Simulation summary

Compound, Space group, Method, Remark, Formation energy per atom [eV/atom], measured
AgLiZrHf, P4mm, r²SCAN+SOC, -, -0.01, -
CdMgTe₂, Pm, TM, -, -0.54, -
Al₂BN₂P, Imm2, GGA-PBEsol, -, -0.90, -
In2Ga2P2SbAs, P2, r²SCAN, -, -0.32, -
WSi5C6, P3m1, GGA-PBEsol, -, -0.07, -
Rb2InBiCl6, R3, GGA-PBEsol, -, -1.42, -
Zn₄YSr, Immm, rev-vdW-DF2, -, -0.32, -
AgMg2GaO4, I-42m, LDA, doubtful: it includes the strain energy of another functional's geometry, -2.10, -
Ga₂ZnBaSi, I4̄m2, LDA, -, -0.35, -
Ga₂RbCsO₄, I4̄, r²SCAN+D4, -, -2.02, -
MgSrO₂, P4/nmm, MS2, -, -2.78, -
orthorhombic perovskite magnesium metatitanate, Pnma, HSE, -, -3.02, "MgTiO3 (R-3): formation enthalpy -1570 kJ/mol (298 K, Kubaschewski's thermochemical tables)"
Mg2SeTe, P4/mmm, WC, -, -1.05, -
AlAgMg₂Se₄, I4̄2m, r²SCAN, -, -1.11, -
AlPd₆Ta, P4/mmm, r²SCAN+SOC, -, -0.59, -
Ti5Pd, Cmmm, GGA-PBEsol, -, -0.20, -